We ran r2SCAN on the (101) surface plane of Zn₂BeO₃ [Cc, No. 9] and found that its surface energy γ is 1.21 J/m². In experiments on GaP (sphalerite, F-43m), the formation enthalpy is -24.8 kcal/mol (298 K, from cell with red phosphorus, emf). We ran r2SCAN on wurtzite GaP [P6₃mc, No. 186] and found that its enthalpy of formation is -0.51 eV per atom. Experimentally, CuNbN2 (R-3m) has an optical gap of 1.3 eV (optical absorption onset). We ran an optimally tuned hybrid with spin-orbit coupling on delafossite-type CuNbN₂ and found that its calculated energy gap is 0.89 eV. When Ta₄Fe₂N [Fd3̄m, No. 227] is calculated with r2SCAN, the magnetic moment per atom is 0.65 μB/atom. When 6H-LiBa₃Ir₂O₉ is calculated with r2SCAN (remark: the magnetic order is undecided), the largest atom-resolved magnetic moment is 0.79 μ_B and the magnetisation μ0M is 0.00 T. When Cs₁₂Hg₁₁ZnSb₁₂Se₃₆ [Cm, No. 8] is calculated with HSEsol, the enthalpy of formation is -0.63 eV per atom. When BeCdGe₂P₄ [I4̄2m, No. 121] is calculated with r2SCAN, the magnetic moment per atom is 0.00 μB/atom. We ran r2SCAN on a helium interstitial (Heᵢ) in Ta₆CN₂ [P3̄1m, No. 162] and found that its binding energy of a single interstitial He atom is -4.51 eV, its relaxation volume of one He interstitial is 4.2 Å3 and its ΔM_tot of the cell on adding one He atom is 0.00 μ_B. When InGaTe₃ [Cc, No. 9] is calculated with r2SCAN+rVV10, the atomic volume is 33.5 Å^3/atom. We ran r2SCAN on Mg₃ZnS₄ [I4̄2m, No. 121] and found that its magnetic moment per atom is 0.00 μB/atom. We ran r2SCAN, against HSE06's band edges on silver on the tin site (AgSn) in Ba₃SnO₄ [Pmn2₁, No. 31] and found that its donor ionization energy is 1.52 eV, its acceptor transition level relative to the valence band maximum is 1.38 eV and its depth of the defect's deepest level from the nearer band edge is 1.38 eV. When the (0001) surface plane of shandite-type Pd₃Pb₂S₂ is calculated with RPBE, the surface energy γ is 0.20 J/m².